Calculated properties

At the DFT (r2SCAN) level, LuScSi [I4/mmm] shows a bulk elastic modulus of 82 GPa.
At the optPBE-vdW level, PSF3 [Pmn21] shows a bulk elastic modulus of 10 GPa.
According to DFT (PBEsol), delafossite AgAlO2 [R-3m] (3 GPa) has a bulk elastic modulus of 185 GPa.
At the DFT (PBEsol) level, CsKTe [P4/nmm] shows a bulk elastic modulus of 13 GPa.
According to DFT (PBEsol), SrCd2H6 [P-31m] has a bulk elastic modulus of 38 GPa.
According to PET-OMat-S (machine-learned potential), Ta2NbC2 [C2/c] has a bulk elastic modulus of 231 GPa.
At the PET-OMat-S (machine-learned potential) level, La2CdCu [Amm2] shows a bulk elastic modulus of 42 GPa.
According to DFT (PBEsol), MgScCu2Ga2 [P-3m1] has a bulk elastic modulus of 85 GPa.
According to rVV10, ordered PtTe0.5S1.5 [P-3m1] has a bulk elastic modulus of 48 GPa.
According to PET-MAD-S 1.6 (machine-learned potential), MgIn2ZnF6 [Fm-3m] has a bulk elastic modulus of 80 GPa.
According to DFT (PBEsol), TaRu2Cu [I-4m2] has a bulk elastic modulus of 264 GPa.
At the DFT (PBEsol) level, FeSi [R-3m] shows a bulk elastic modulus of 259 GPa. Measurements on FeSi (B20, P213) find a bulk modulus of 184.7 GPa (powder, 300 K, X-ray diffraction in diamond anvil cell).
According to DFT (PBEsol), Rb2TeO2F4 [I4/m] has a bulk elastic modulus of 13 GPa.
According to DFT (PBEsol), NbMoSiGe [Pmm2] has a bulk elastic modulus of 182 GPa.
At the Stillinger-Weber (force field) level, CdHg2ZnTe4 [Amm2] shows a bulk elastic modulus of 45 GPa.
At the SevenNet-0 (machine-learned potential) level, Ti2GeN [R-3m] shows a bulk elastic modulus of 159 GPa.
At the DFT (PBEsol) level, Y3Au2Si [P4/mmm] shows a bulk elastic modulus of 90 GPa.
According to DFT (PBEsol), ScAgSSe [R-3m] has a bulk elastic modulus of 77 GPa.
According to DFT (r2SCAN), Fe3TiSi2 [P-3m1] has a bulk elastic modulus of 257 GPa.
According to PET-OMat-S (machine-learned potential), ScMoCr4 [F-43m] has a bulk elastic modulus of 194 GPa.
At the DFT (PBEsol) level, MnAl2S2Se2 [P1] shows a bulk elastic modulus of 40 GPa.
According to DFT (PBEsol), ordered Sr0.5Ba0.5F2 [R-3m] has a bulk elastic modulus of 68 GPa.
At the DFT (PBEsol) level, ordered Si0.875Ge0.125 [I-42m] shows a bulk elastic modulus of 91 GPa.
According to PET-OMat-S (machine-learned potential), Pd2RhAl [P4/mmm] has a bulk elastic modulus of 178 GPa.
According to hybrid DFT (HSE06), Sc2HfTe4 [Cmmm] has a bulk elastic modulus of 52 GPa.
According to PET-OMat-S (machine-learned potential), Sc3RuAg2 [P4/mmm] has a bulk elastic modulus of 92 GPa.
At the DFT (r2SCAN) level, ordered Ru2NiAl1.5Ga1.5 [I4/mmm] shows a bulk elastic modulus of 203 GPa.
According to MACE-MPA-0 (machine-learned potential), LaYPdGa [Amm2] (remark: doubtful: it relaxed to a cell whose proportions differ from the given one's by over 8%) has a bulk elastic modulus of 55 GPa.
At the DFT (PBEsol) level, Hf2CuGa [Amm2] shows a bulk elastic modulus of 137 GPa.
According to DFT (PBEsol), CdAl4P4Se [R3m] has a bulk elastic modulus of 79 GPa.
According to PET-OMat-S (machine-learned potential), Ti2InAl3 [Cmmm] has a bulk elastic modulus of 97 GPa.
At the PET-OMat-S+D3(BJ) (machine-learned potential) level, ordered Mg0.125Cd0.25Zn0.625Se [P3m1] shows a bulk elastic modulus of 56 GPa.